Task: estimate the r²SCAN result for Zr2VCo in Pnma.
Answer: average volume per atom 17.7 Å3/atom

Task: estimate the r2SCAN+rVV10 result for CsPaI6 in R-3m.
Answer: average volume per atom 47.6 Å3/atom

Task: estimate the r2SCAN+rVV10 result for CsPb2F6 in Fm-3m.
Answer: average volume per atom 22.0 Å3/atom

Q: What does r²SCAN give for Mg3Sb2Se6 in C2/m?
A: The average volume per atom is 24.8 Å3/atom.

Q: What does r2SCAN+rVV10 give for parawollastonite-type CdSiO3?
A: The average volume per atom is 12.6 Å3/atom.
In experiments on it, the volume is 12.62 Å³/atom (293 K, diffraction).

Task: estimate the HSE06 result for CaSiTeO6 in P312.
Answer: average volume per atom 11.8 Å3/atom

Task: estimate the HSE06 result for SnGe3O8 in Cmmm.
Answer: average volume per atom 9.9 Å3/atom

Task: estimate the r2SCAN+rVV10 result for Po5Te4I in C2/m.
Answer: average volume per atom 36.2 Å3/atom

Q: What does r²SCAN give for tetragonal In2S3?
A: The average volume per atom is 24.1 Å3/atom.
Experimentally, it has a volume of 23.49 Å³/atom (293 K, diffraction).

Q: What does r2SCAN+rVV10 give for β-MnS in F-43m?
A: The average volume per atom is 21.0 Å3/atom.
As measured, it has a volume of 21.95 Å³/atom (diffraction).

Q: What does r²SCAN give for beta-LuBO3?
A: The average volume per atom is 11.3 Å3/atom.
Experimentally, LuBO3 (R-3c) has a volume of 11.31 Å³/atom (diffraction).

Task: estimate the vdW-DF3-opt2 result for 1T-TaS2.
Answer: average volume per atom 19.0 Å3/atom
When TaS2 (Fmm2) is measured, the volume is 35.06 Å³/atom (diffraction).

Q: What does r2SCAN+U give for ScMo2O6 in P21?
A: The average volume per atom is 11.6 Å3/atom.

Task: estimate the HSE06 result for Ga6O in R-3m (non-spin-polarized).
Answer: average volume per atom 20.8 Å3/atom

Task: estimate the HSE06+D3 result for KCdGaAs2 in Pnma.
Answer: average volume per atom 24.2 Å3/atom

Task: estimate the r2SCAN+D4 result for TeSeO4 in P42/m.
Answer: average volume per atom 15.2 Å3/atom
In experiments on TeSeO4 (P1), the volume is 15.14 Å³/atom (diffraction).

Q: What does r²SCAN give for Pb2ZrTiO6 in R3m?
A: The average volume per atom is 13.5 Å3/atom.

Q: What does r2SCAN+rVV10 give for NbI3 in Pmmn?
A: The average volume per atom is 36.0 Å3/atom.

Task: estimate the r²SCAN result for PdSe in P42/m.
Answer: average volume per atom 20.1 Å3/atom
In experiments on PdSe (P42/mbc), the volume is 19.50 Å³/atom (153 K, diffraction).

Q: What does r²SCAN give for Zn2AuInTe4 in I-42m?
A: The average volume per atom is 30.9 Å3/atom.

Q: What does PBEsol give for BiHfTaMoS6 in P63/m?
A: The average volume per atom is 20.2 Å3/atom.

Task: estimate the r²SCAN result for LaRu2RhB2 in Cccm.
Answer: average volume per atom 13.5 Å3/atom

Task: estimate the r²SCAN result for Na6ZnO4 in P63mc.
Answer: average volume per atom 12.9 Å3/atom

Task: estimate the r²SCAN result for fluorite-type PtGa2 in Fm-3m.
Answer: average volume per atom 17.4 Å3/atom
Experimentally, it has a volume of 17.21 Å³/atom (diffraction).